DFT results

We ran G0W0 with spin-orbit coupling on chalcopyrite cadmium silicon arsenide (#122) and found that its computed band gap is 1.53 eV. When it is measured, the band gap is 1.6 eV.

When ordered Ge0.125Si0.875 (#186) is calculated with HSE06, the computed band gap is 0.79 eV.

When Ca2Pd5O12 (#2) is calculated with r2SCAN, the computed band gap is 0.76 eV.

When CsGe (#218) is calculated with HSE06, the computed band gap is 1.95 eV.

We ran HSE06 on cubic double perovskite barium magnesium tungstate and found that its computed band gap is 4.42 eV.

We ran r2SCAN on ScNb2Tc2 (I4/mmm) and found that its computed band gap is 0.00 eV.

We ran HSE06 on TlPO4 (Cmcm) and found that its computed band gap is 2.56 eV.

When PbCu16Mg8Si7Se24S8 (Cm) is calculated with r²SCANh, the computed band gap is 1.16 eV.

When La8PdTa6WO32 (P1) is calculated with r²SCANh, the computed band gap is 1.95 eV.

When Zn3(BO3)F3 (P63/m) is calculated with r2SCAN, the computed band gap is 3.88 eV.

When Ba4O(O2)3 (#99) is calculated with PBE0, the computed band gap is 4.41 eV.

We ran r2SCAN on Li2Ca2Sn2Te5 (#164) and found that its computed band gap is 1.52 eV.

When Ca3SiO (#15) is calculated with HSE06, the computed band gap is 1.08 eV. In experiments on Ca3SiO (Pnma), the band gap is 0.87 eV (powder, diffuse reflectance).

We ran HSE06 on Li3Pr8CuTa4O24 (#2) (remark: 4f levels left out) and found that its computed band gap is 2.62 eV.

When Ag2ThF6 (P-62m) is calculated with HSE06, the computed band gap is 4.53 eV.

When BiTi6S13Cl (#148) is calculated with HSE06+D3, the computed band gap is 0.36 eV.

When CsKSi2 (I41/acd) is calculated with HSE06, the computed band gap is 1.62 eV.

When Cd21PtSe22 (#2) is calculated with HSE06, the computed band gap is 0.93 eV.

We ran HSE06 on YCuMg3S5 (#12) and found that its computed band gap is 2.39 eV.

We ran HSE06+D3 on PbThO4 (P21/c) and found that its computed band gap is 2.51 eV.

We ran r2SCAN on GdZr2N3 (#164) and found that its computed band gap is 0.00 eV.

When half-Heusler titanium cobalt antimonide is calculated with HSE06, the computed band gap is 1.40 eV.

We ran r2SCAN on Ca2Cu3Be4Al3 (#65) and found that its computed band gap is 0.00 eV.

When Cu2ScInO4 (#164) is calculated with HSE06, the computed band gap is 2.13 eV.

When LiCu2TaS4 (#111) is calculated with r²SCAN+rVV10, the computed band gap is 2.03 eV.

We ran r2SCAN on VCoP (#189) and found that its computed band gap is 0.00 eV.

When K8Hg2In5VTe16 (P-42m) is calculated with HSE06, the computed band gap is 1.16 eV.

When CsRh6Al4As2 (#123) is calculated with r2SCAN, the computed band gap is 0.00 eV.

When Ba2GeSiN4 (Cmc21) is calculated with HSE06, the computed band gap is 3.80 eV.

When Cr2ZrO8 (Pmn21) is calculated with HSE06, the computed band gap is 3.60 eV.

We ran r²SCAN+rVV10 on Zr2Te7 (P-31m) and found that its computed band gap is 0.51 eV.

We ran DD-r²SCANH with spin-orbit coupling on Li2ZnSiC2 (#122) and found that its computed band gap is 2.21 eV.